Formula	Space group	experimental value	Method	Formation energy [eV/atom]
LiDyTi2O6	Pmc21, no. 26	-	r²SCAN	-3.39
Cd6Se5Br2	I-4m2	-	r2SCAN+D4	-0.80
Pt3Ga4Ge2	I4/mmm	-	r²SCAN	-0.52
ZnCl2	P42/nmc	ZnCl2 (Pna21): formation enthalpy -415.1 kJ/mol (at 298 K)	rev-vdW-DF2	-1.28
Zr(SO4)(SeO3)	P3	-	GGA-PBEsol	-1.88
AgBiF4	P4/mmm, no. 123	-	r²SCAN	-2.12
CaMg2P2	P-3m1, no. 164	-	r2SCAN+rVV10	-1.14
Ba3Pd2Bi2S	R-3m, no. 166	-	r²SCAN	-1.23
BaAlH4Br	R3m	-	r²SCAN	-0.70
ThTiO4	P21/c, no. 14	-	r²SCAN	-3.72
As2O2S	Pmn21, no. 31	-	r2SCAN+rVV10	-0.86
Cu3Ga7S12	P-4, no. 81	-	HSE06+D3	-0.71
Sr2Pd2Zn	Immm	-	r²SCAN	-0.61
Fe3Se2S4	P21/c	-	r²SCAN	-0.42
Na3PO4	P-43n	Na3PO4 (tetragonal, P-421c): formation enthalpy -1917 kJ/mol (298 K)	r²SCAN	-2.33
MoNiP8	P-31c, no. 163	-	GGA-PBEsol	-0.40
KAgBi2S4	Cmc21, no. 36	-	r²SCAN	-0.61
ordered Na2W0.5Mo1.5O7	P1, no. 1	-	r2SCAN+rVV10	-2.23
K3Sr2As3	I4cm, no. 108	-	r2SCAN+rVV10	-0.89
NaPb7S8	P4/mmm, no. 123	-	r²SCAN	-0.70
Ru2PdBe2	I4/mmm, no. 139	-	r²SCAN	-0.34
OsSbAs	Pmn21, no. 31	-	r²SCAN	-0.15
Pd4Te3	Pm-3m	-	GGA-PBEsol	-0.03
K2Na2B3N3	P321, no. 150	-	r²SCAN	-0.78